* FeTiBa2O6 (P4/mmm): GGA-PBEsol crystal density 6.504 g/cc, mean nearest-neighbour distance 2.102 Å, lattice constant a 3.949 Å, lattice parameter c 7.768 Å, average distance from the Ba site to its 12 nearest neighbors 2.777 Å
* AlCrTi4N2 (P-6m2): r²SCAN magnetic moment per atom 0.36 μB per atom
* WCaSr2O6 (Pmmn): GGA-PBEsol crystal density 5.763 g/cc, mean nearest-neighbour distance 2.073 Å, lattice constant a 5.735 Å, b-axis length 8.229 Å, lattice parameter c 6.046 Å, d_min(W–any atom) 1.882 Å
* fluorite-type Al2Cu (Fm-3m), +0.5% biaxial strain in the (111) plane: LDA volume per atom 15.3 Å³ per atom [expt.: unstrained Al2Cu (I4/mcm): volume 14.96 Å³/atom (diffraction)]
* bismuth niobate (BiNbO4) (Cmmm): MACE-MPA-0 (machine-learned potential) lowest zone-center optical phonon frequency (negative if imaginary) -175.0 cm^-1
* Ga2PAs (F-43m): PET-OMAD-S (machine-learned potential) ΔE vs. P-4m2 order 1.690 meV atom⁻¹
* WTaCSi (R3m): GGA-PBEsol electronic DOS in a window of about ±0.2 eV centered on the Fermi energy 0.722 states/eV per atom
* CeTh2O6 (Immm): r²SCAN volume per atom 14.2 Å³ per atom